Computed values

MnFeAl$_2$ (space group P4/mmm), -0.5% uniaxial strain parallel to [100]; PBEsol; c lattice constant: 5.946 Å; density: 5.650 g/cc; average nearest-neighbor distance ⟨d$_{NN}$⟩: 2.476 Å; shortest Mn nearest-neighbour distance: 2.570 Å; distance from manganese to the furthest atom in its first coordination sphere: 2.973 Å; average lateral strain: 0.159 %
ordered HgS$_{0.5}$Se$_{0.25}$Te$_{0.25}$ (space group P3m1); PBE (remark: doubtful); c lattice constant: 14.45 Å
InTe (space group P63/mmc), -0.8% uniaxial strain along [11-20]; PBE+D3(BJ); c lattice constant: 17.61 Å; density: 5.704 g/cc; average nearest-neighbor distance ⟨d$_{NN}$⟩: 2.821 Å; shortest Te nearest-neighbour distance: 2.855 Å; distance from tellurium to the furthest atom in its first coordination sphere: 2.859 Å; average lateral strain: 0.196 % [measured: unstrained InTe (I4/mcm): density = 6.29 g/cm³ (298 K)]
CoNi$_4$Si$_{10}$ (space group I4/mmm), -2% uniaxial strain parallel to [100]; PBEsol; c lattice constant: 27.19 Å; density: 4.972 g/cc; average nearest-neighbor distance ⟨d$_{NN}$⟩: 2.304 Å; shortest Si nearest-neighbour distance: 2.290 Å; distance from silicon to the furthest atom in its first coordination sphere: 2.760 Å; average lateral strain: 0.747 %
Li$_5$AgO$_2$S (space group P4/mmm), -1.5% uniaxial strain parallel to [100]; PBEsol; c lattice constant: 8.160 Å; density: 2.986 g/cc; average nearest-neighbor distance ⟨d$_{NN}$⟩: 2.003 Å; shortest Li nearest-neighbour distance: 1.893 Å; distance from lithium to the furthest atom in its first coordination sphere: 2.056 Å; average lateral strain: 0.251 %
ordered Ta$_{1.5}$Nb$_{1.5}$VN$_4$ (space group P3m1), -3% uniaxial strain parallel to [11$\bar{2}$0]; r²SCAN; c lattice constant: 22.66 Å; density: 10.61 g/cc; average nearest-neighbor distance ⟨d$_{NN}$⟩: 2.158 Å; shortest Nb nearest-neighbour distance: 2.194 Å; distance from niobium to the furthest atom in its first coordination sphere: 2.232 Å; average lateral strain: 0.596 %
β-trisilicon tetranitride (space group P6$_3$/m), +1.6% (11$\bar{2}$0) biaxial strain; PBEsol; c lattice constant: 2.957 Å; density: 3.117 g/cc; average nearest-neighbor distance ⟨d$_{NN}$⟩: 1.743 Å; shortest N nearest-neighbour distance: 1.738 Å; distance from nitrogen to the furthest atom in its first coordination sphere: 1.761 Å; strain perpendicular to the (11$\bar{2}$0) plane: -1.188 % [measured: unstrained Si3N4 (β (hP14), P63/m): a = 7.608, c = 2.911 Å; unstrained Si3N4 (β, P63/m): density = 3.19 g/cm³ (x-ray diffraction)]
Be$_{12}$Ta (space group I4/mmm), +4.5% (100) biaxial strain; PBEsol; c lattice constant: 4.388 Å; density: 3.950 g/cc; average nearest-neighbor distance ⟨d$_{NN}$⟩: 2.206 Å; shortest Ta nearest-neighbour distance: 2.537 Å; distance from tantalum to the furthest atom in its first coordination sphere: 2.852 Å; strain perpendicular to the (100) plane: -0.755 % [measured: unstrained Be12Ta (I4/mmm): density = 4.18 g/cm³ (given as specific gravity); unstrained Be12Ta (ThMn12 type, I4/mmm): a = 7.334, c = 4.267 Å]
ordered Sr$_2$Hg$_{0.5}$Cd$_{0.5}$Ge (space group R$\bar{3}$m), -2% (11$\bar{2}$0) biaxial strain; PBEsol; c lattice constant: 26.23 Å; density: 6.009 g/cc; average nearest-neighbor distance ⟨d$_{NN}$⟩: 3.268 Å; shortest Ge nearest-neighbour distance: 3.262 Å; distance from germanium to the furthest atom in its first coordination sphere: 3.366 Å; strain perpendicular to the (11$\bar{2}$0) plane: 1.025 %
AgBiO$_2$ (space group P4mm), P = 1.5 GPa; PBEsol (remark: doubtful); c lattice constant: 3.576 Å
PtCoPd (space group Imm2); PBEsol (remark: doubtful); c lattice constant: 8.126 Å
Mg$_5$Zn$_2$O$_7$ (space group R$\bar{3}$m), +3% uniaxial strain parallel to [11$\bar{2}$0]; PBEsol; c lattice constant: 50.90 Å; density: 4.496 g/cc; average nearest-neighbor distance ⟨d$_{NN}$⟩: 2.086 Å; shortest Mg nearest-neighbour distance: 2.080 Å; distance from magnesium to the furthest atom in its first coordination sphere: 2.144 Å; average lateral strain: -0.644 %
Hf$_4$TiCN$_4$ (space group R3m), -1.5% (10$\bar{1}$0) biaxial strain; PBE; c lattice constant: 38.34 Å; density: 12.28 g/cc; average nearest-neighbor distance ⟨d$_{NN}$⟩: 2.216 Å; shortest Hf nearest-neighbour distance: 2.199 Å; distance from hafnium to the furthest atom in its first coordination sphere: 2.319 Å; strain perpendicular to the (10$\bar{1}$0) plane: 1.076 %
LaBiAl$_2$O$_6$ (space group R32), P = 7.5 GPa; PBEsol (remark: doubtful); c lattice constant: 12.84 Å
CuGaS2 (space group P3m1), -2% biaxial strain in the (10-10) plane; PBE; c lattice constant: 6.104 Å; density: 4.301 g/cc; average nearest-neighbor distance ⟨d$_{NN}$⟩: 2.251 Å; shortest S nearest-neighbour distance: 2.213 Å; distance from sulfur to the furthest atom in its first coordination sphere: 2.432 Å; strain perpendicular to the (10$\bar{1}$0) plane: 1.880 % [measured: unstrained CuGaS2 (gallite, I-42d): density = 4.2 g/cm³]
ordered Cs$_{0.5}$Rb$_{0.5}$Cl$_{0.75}$Br$_{0.25}$ (space group P4mm), -0.8% (100) biaxial strain; PBE; c lattice constant: 8.262 Å; density: 3.634 g/cc; average nearest-neighbor distance ⟨d$_{NN}$⟩: 3.538 Å; shortest Cl nearest-neighbour distance: 3.499 Å; distance from chlorine to the furthest atom in its first coordination sphere: 4.297 Å; strain perpendicular to the (100) plane: 0.680 %
La$_4$Zr$_3$O$_{12}$ (space group R$\bar{3}$), +0.8% (10$\bar{1}$0) biaxial strain; PBE; c lattice constant: 27.17 Å; density: 6.289 g/cc; average nearest-neighbor distance ⟨d$_{NN}$⟩: 2.160 Å; shortest O nearest-neighbour distance: 2.068 Å; distance from oxygen to the furthest atom in its first coordination sphere: 2.444 Å; strain perpendicular to the (10$\bar{1}$0) plane: -0.590 %
selenium monosulfide (space group P2), P = 3 GPa; PBE+D3(BJ) (remark: doubtful); c lattice constant: 6.753 Å; shortest S nearest-neighbour distance: 2.101 Å
AlMoGeN (space group P$\bar{6}$m2), P = 1.5 GPa; rev-vdW-DF2 (remark: doubtful); c lattice constant: 15.37 Å
Pb3ZrTi2O9 (space group P4mm), -1.2% biaxial strain in the (100) plane; PBE; c lattice constant: 13.97 Å; density: 7.410 g/cc; average nearest-neighbor distance ⟨d$_{NN}$⟩: 2.032 Å; shortest O nearest-neighbour distance: 1.743 Å; distance from oxygen to the furthest atom in its first coordination sphere: 2.079 Å; strain perpendicular to the (100) plane: 0.899 %
Cu$_2$CdGeTe$_4$ (space group I$\bar{4}$), -0.75% (110) biaxial strain; PBE; c lattice constant: 12.31 Å; density: 5.809 g/cc; average nearest-neighbor distance ⟨d$_{NN}$⟩: 2.623 Å; shortest Ge nearest-neighbour distance: 2.686 Å; distance from germanium to the furthest atom in its first coordination sphere: 2.695 Å; strain perpendicular to the (110) plane: 0.647 % [measured: unstrained Cu2CdGeTe4 (stannite, I-42m): density = 6.12 g/cm³ (300 K, X-ray)]
HfGeO4 (space group I41/a), -0.5% uniaxial strain along [100]; PBE; c lattice constant: 10.61 Å; density: 8.284 g/cc; average nearest-neighbor distance ⟨d$_{NN}$⟩: 1.850 Å; shortest Ge nearest-neighbour distance: 1.793 Å; distance from germanium to the furthest atom in its first coordination sphere: 1.795 Å; average lateral strain: 0.155 % [measured: unstrained HfGeO4 (scheelite, I41/a): c = 10.5 Å (X-ray diffraction)]
Mo3ReS5Se3 (space group Pm, monoclinic), -1.5% equibiaxial strain in (001); PBE+D3(BJ) (remark: doubtful: the cell may not be fully relaxed); c lattice constant: 12.41 Å; average nearest-neighbor distance ⟨d$_{NN}$⟩: 2.423 Å; shortest Se nearest-neighbour distance: 2.505 Å; distance from selenium to the furthest atom in its first coordination sphere: 2.544 Å; strain perpendicular to the (001) plane: 0.624 %
LiAsF6 (space group R-3), +1.6% biaxial strain in the (0001) plane; r²SCAN; c lattice constant: 12.93 Å; average nearest-neighbor distance ⟨d$_{NN}$⟩: 1.777 Å; shortest As nearest-neighbour distance: 1.743 Å; distance from arsenic to the furthest atom in its first coordination sphere: 1.743 Å; strain perpendicular to the (0001) plane: -0.825 % [measured: unstrained LiAsF6 (R-3): a = 5.016, c = 13.028 Å (powder XRD)]